Simulation summary

Task: estimate the DFT-LDA result for AgScTe₂ in P4/mmm, no. 123 (pressurized to 1 GPa).
Answer: average DOS within approximately ±0.2 eV of the Fermi level 0.440 states/eV per atom

Task: estimate the r²SCAN result for CsKMoF6 in F-43m.
Answer: average DOS within approximately ±0.2 eV of the Fermi level 0.822 states/eV per atom, spin polarisation near the Fermi level 100 % and largest local magnetic moment (spin contribution) 1.076 μB

Task: estimate the DFT-LDA result for L12 Pt3Sn in Pm-3m (at 2 GPa).
Answer: average DOS within approximately ±0.2 eV of the Fermi level 0.286 states/eV per atom and Fermi-surface average of vF 3.223 10⁵ m/s

Q: What does GGA-PBEsol give for HfZrCN in R3m?
A: The average DOS within approximately ±0.2 eV of the Fermi level is 0.241 states/eV per atom, the Fermi-surface average of vF is 8.550 10⁵ m/s, the orientationally averaged unscreened plasma frequency is 6.613 eV, the intraband plasma energy for polarisation parallel to the basal plane is 6.645 eV, the c-axis unscreened plasma energy is 6.549 eV and the direction-averaged ρλ is 10.43 10⁻¹⁶ Ω m².

Q: What does MS2 give for Ga4C in P-43m?
A: The average DOS within approximately ±0.2 eV of the Fermi level is 0.316 states/eV per atom.

Task: estimate the RPBE result for Si₄Ta₃Zr in Pm, no. 6.
Answer: average DOS within approximately ±0.2 eV of the Fermi level 0.532 states/eV per atom

Task: estimate the SCAN result for Cu2In3Sn in Amm2 (at 4.5 GPa).
Answer: average DOS within approximately ±0.2 eV of the Fermi level 0.346 states/eV per atom

Q: What does PBE+D3(BJ) give for ReSe₄W in P6̄m2, no. 187 (pressurized to 1 GPa)?
A: The average DOS within approximately ±0.2 eV of the Fermi level is 0.550 states/eV per atom and the largest local magnetic moment (spin contribution) is 0.001 μB.

Q: What does LAK give for Sb in Pm-3m (at 0.5 GPa)?
A: The average DOS within approximately ±0.2 eV of the Fermi level is 0.475 states/eV per atom and the Fermi-surface average of vF is 15.92 10⁵ m/s.

Q: What does r²SCAN give for CuAl2-type RhZr₂ (ε_biax = -2.25% in the (001) plane, all other strains zero)?
A: The average DOS within approximately ±0.2 eV of the Fermi level is 1.208 states/eV per atom, the elastic strain energy is 21.43 meV atom⁻¹ and the average in-plane normal stress (+ tensile, − compressive) is -8.104 GPa.

Q: What does GGA-PBEsol give for B2 CdEr?
A: The average DOS within approximately ±0.2 eV of the Fermi level is 8.294 states/eV per atom, the Fermi-surface average of vF is 0.490 10⁵ m/s, the spin polarisation near the Fermi level is -92.69 % and the largest local magnetic moment (spin contribution) is 2.385 μB.

Task: estimate the GGA-PBE result for ordered TiGa₀.₅Al₀.₅ in P4/mmm, no. 123 ([110] axis strained uniaxially by +3%).
Answer: average DOS within approximately ±0.2 eV of the Fermi level 0.832 states/eV per atom, Fermi-surface average of vF 3.479 10⁵ m/s, elastic strain energy 5.771 meV atom⁻¹ and longitudinal stress in uniaxial tension (+) or compression (−) 3.815 GPa

Task: estimate the rSCAN result for Ti2CS in P63/mmc.
Answer: average DOS within approximately ±0.2 eV of the Fermi level 0.245 states/eV per atom

Q: What does GFN1-xTB (tight binding) give for NbSSe₃W in P3m1, no. 156 (+3% (0001) biaxial strain)?
A: The average DOS within approximately ±0.2 eV of the Fermi level is 0.830 states/eV per atom, the elastic strain energy is 16.11 meV atom⁻¹ and the average in-plane normal stress (+ tensile, − compressive) is 4.474 GPa.

Q: What does GGA-PBE give for Al₂Pd₃Ti in P3̄m1, no. 164 (using the TiNi₃Al₂ cell parameters)?
A: The average DOS within approximately ±0.2 eV of the Fermi level is 0.323 states/eV per atom.

Q: What does rev-vdW-DF2 give for HfTaN2 in P-3m1?
A: The average DOS within approximately ±0.2 eV of the Fermi level is 0.419 states/eV per atom and the Fermi-surface average of vF is 4.743 10⁵ m/s.

Q: What does DFT-LDA give for ferric vanadate in Cmmm, no. 65?
A: The average DOS within approximately ±0.2 eV of the Fermi level is 0.727 states/eV per atom, the spin polarisation near the Fermi level is -62.14 % and the largest local magnetic moment (spin contribution) is 1.286 μB.
When FeVO4 (P-1) is measured, the ordered moment is 4.51 μB (for Fe, the largest of three sites, along the ellipse's major axis, at 2 K, by neutron diffraction).

Task: estimate the LAK result for RuNiGe2 in Pmc21 (+2.4% biaxial strain in the (001) plane).
Answer: average DOS within approximately ±0.2 eV of the Fermi level 0.195 states/eV per atom

Q: What does GGA-PBEsol give for Ag₃Co in Pmm2, no. 25 ([100] axis strained uniaxially by -3%)?
A: The average DOS within approximately ±0.2 eV of the Fermi level is 0.942 states/eV per atom, the spin polarisation near the Fermi level is -66.64 %, the largest local magnetic moment (spin contribution) is 1.720 μB, the elastic strain energy is 8.050 meV atom⁻¹ and the longitudinal stress in uniaxial tension (+) or compression (−) is -6.227 GPa.

Task: estimate the PBE+D3(BJ) result for Hf₃S₃SeTe₂ in P31m, no. 157 (remark: doubtful).
Answer: average DOS within approximately ±0.2 eV of the Fermi level 0.098 states/eV per atom

Task: estimate the GGA-PBE result for Co₃GePtSi₃ in R3, no. 146 (ε_biax = +2.4% in the (0001) plane, all other strains zero).
Answer: average DOS within approximately ±0.2 eV of the Fermi level 0.481 states/eV per atom and average in-plane normal stress (+ tensile, − compressive) 7.788 GPa

Q: What does r²SCAN give for AlB₃N₂P₂ in P3m1, no. 156 (+2.4% (0001) biaxial strain)?
A: The average DOS within approximately ±0.2 eV of the Fermi level is 0.173 states/eV per atom.

Task: estimate the GGA-PBEsol result for Co₄Fe₃Mn in Cm, no. 8 (+0.8% (001) biaxial strain) (remark: doubtful).
Answer: average DOS within approximately ±0.2 eV of the Fermi level 1.018 states/eV per atom

Task: estimate the GGA-PBEsol result for Cl₆CuDyTl₂ in Fm3̄m, no. 225.
Answer: average DOS within approximately ±0.2 eV of the Fermi level 0.756 states/eV per atom, spin polarisation near the Fermi level -99.95 % and largest local magnetic moment (spin contribution) 4.660 μB